Calculated properties

With r2SCAN, we obtain for TiMnB<sub>4</sub> (P6/mmm) a calculated density of 4.96 g/cm³, an energy relative to the most stable decomposition products of 2 meV/atom, a crystal binding energy relative to isolated atoms of 6.17 eV per atom and a DOS(E<sub>F</sub>) of 0.13 per eV per atom.
Calculations on CdInBr3 (Pnma) with r²SCAN+rVV10 yield a volume per atom of 29 A^3/atom.
Calculations on CsBr<sub>2</sub>F (P2<sub>1</sub>/m) with r²SCAN+rVV10 yield a calculated density of 3.73 g/cm³ and a crystal binding energy relative to isolated atoms of 2.65 eV per atom.
With r2SCAN, we obtain for LiCr<sub>2</sub>N<sub>2</sub> (I4/mmm) a magnetization M of 0.0 μ_B/atom.
Calculations on Ta3Re3Si2B (P-62m) with r2SCAN yield a volume per atom of 14 A^3/atom.
Calculations on Li<sub>2</sub>MgGe (F-43m) with r2SCAN yield a volume per atom of 16 A^3/atom.
With r2SCAN, we obtain for LiSrCrN<sub>3</sub> (P2<sub>1</sub>) a volume per atom of 13 A^3/atom.
With PBE, we obtain for LiUIr2 (Fm-3m) an E<sub>f</sub> of -0.4 eV per atom.
With r²SCAN+rVV10, we obtain for Cs<sub>2</sub>AgCuCl<sub>6</sub> (Fm-3m) a maximum on-site magnetic moment of 0.36 μB, a μ_0M_s of 0.00 T, an absolute DOS spin polarization at E<sub>F</sub> of 0.0 % and an energy by which FM order is favored over the best competing order of -4 meV per magnetic atom.
With PBE, we obtain for MgPt<sub>3</sub> (Pm-3m) an E<sub>f</sub> of -0.6 eV per atom. Measurements on it find a formation enthalpy of -178 kJ/mol (powder, 298 K, solution calorimetry in tin).
With r2SCAN, we obtain for lutetium cobaltite perovskite a G of 114 GPa and a tensile modulus of 294 GPa.
With an optimally tuned hybrid (PBE-based), we obtain for Na<sub>3</sub>B<sub>3</sub>O<sub>4</sub>(OH)<sub>4</sub> (Cc) a calculated difference between the minimum direct gap and the fundamental gap with the optimally tuned hybrid functional of 0.04 eV, a short-range HFX fraction α<sub>SR</sub> (tuned) of 36.1 % and a mean-square spread of the Wannier orbital chosen for optimal tuning of 0.98 Å².
With r²SCAN+rVV10, we obtain for cubic AlCl6Cs3 (Fm-3m) an E<sub>f</sub> of -2.2 eV per atom.
With DD-r²SCANH with spin-orbit coupling, we obtain for Na<sub>3</sub>Lu<sub>4</sub>AuO<sub>8</sub> (R-3m) an excess of the smallest direct bandgap over the fundamental bandgap at the DD-r2SCANH level of 0.00 eV.
With r²SCAN+rVV10, we obtain for Ba2CdO3 (Cmcm) a calculated density of 6.53 g/cm³, an energy relative to the most stable decomposition products of 118 meV/atom and a crystal binding energy relative to isolated atoms of 4.63 eV per atom.
Calculations on famatinite Cu3SbS4 (I-42m) with HSEsol yield an E<sub>f</sub> of -0.3 eV per atom. In experiments on it, the formation enthalpy is -200 kJ/mol (298 K, EMF).
Calculations on Li<sub>2</sub>SO<sub>4</sub>·H<sub>2</sub>O (P2<sub>1</sub>) with r²SCAN+rVV10 yield a magnetization M of 0.0 μ_B/atom.
Calculations on clinopyroxene NaMnGe<sub>2</sub>O<sub>6</sub> with r²SCAN+U+rVV10 yield a calculated density of 4.64 g/cm³.
Calculations on Ca<sub>2</sub>YSbO<sub>6</sub> (C2/m) with r²SCANh yield a calculated band gap of 5.6 eV.
Calculations on SrCeN<sub>2</sub> (Pmmm) with r2SCAN yield a magnetization M of 0.0 μ_B/atom.
Calculations on calcium chloride (P-62m) with DD-RSH-CAM yield a calculated DD-RSH-CAM E<sub>g</sub>(min. direct) − E<sub>g</sub>(fundamental) of 0.06 eV.
With r2SCAN, we obtain for CuHfF<sub>6</sub> (I4/mmm) an E<sub>f</sub> of -3.2 eV per atom.
Calculations on YScF6 (Fm-3m) with r2SCAN yield a volume per atom of 18 A^3/atom.
With r2SCAN, we obtain for Cs<sub>2</sub>YF<sub>6</sub> (Fm-3m) a maximum on-site magnetic moment of 0.16 μB, a μ_0M_s of 0.06 T, an absolute DOS spin polarization at E<sub>F</sub> of 100 % and an energy by which FM order is favored over the best competing order of 2 meV per magnetic atom.